Simulation summary

1. InBN₂ (I-42d): r2SCAN enthalpy of formation -0.37 eV atom⁻¹
2. Al₃ScN₄ (P3m1): HSE06 enthalpy of formation -1.52 eV atom⁻¹
3. Ir₂AlO₆ (Cmmm): r2SCAN enthalpy of formation -1.53 eV atom⁻¹
4. Fe₂LuSiC (Cmcm): r2SCAN enthalpy of formation -0.45 eV atom⁻¹
5. TcSn₁₆Zr₆CeO₄₈ (P-31m): r2SCAN enthalpy of formation -2.29 eV atom⁻¹
6. IrBaGeO (P4/nmm): r2SCAN+rVV10 enthalpy of formation -1.60 eV atom⁻¹
7. L12 Fe3Al (Pm-3m): r2SCAN enthalpy of formation -0.17 eV atom⁻¹ [experiment: Fe3Al (Fm-3m): formation enthalpy -78 kJ/mol (assessed experimental data)]
8. Cs2Cu2ThS4 (C2/m): HSE06 enthalpy of formation -1.39 eV atom⁻¹
9. Sn₈In₃₂PbS₃₁ (R3): r2SCAN enthalpy of formation -0.62 eV atom⁻¹
10. Re2FeNi12Rh8B6 (Fm-3m): r2SCAN enthalpy of formation -0.23 eV atom⁻¹
11. W₂BiO₆ (C2/c): r2SCAN enthalpy of formation -1.95 eV atom⁻¹
12. Hg₃Ti₅B₄CN (P3m1): PBEsol enthalpy of formation -0.94 eV atom⁻¹
13. Y₃RbS₄ (R-3m): r2SCAN+rVV10 enthalpy of formation -2.24 eV atom⁻¹
14. GaMoW₂Si₅ (C2): r2SCAN enthalpy of formation -0.28 eV atom⁻¹
15. SnGe₂O₆ (C2/c): r2SCAN enthalpy of formation -1.76 eV atom⁻¹
16. Bi₆YSbS₁₂ (P2₁/m): r2SCAN+rVV10 enthalpy of formation -0.67 eV atom⁻¹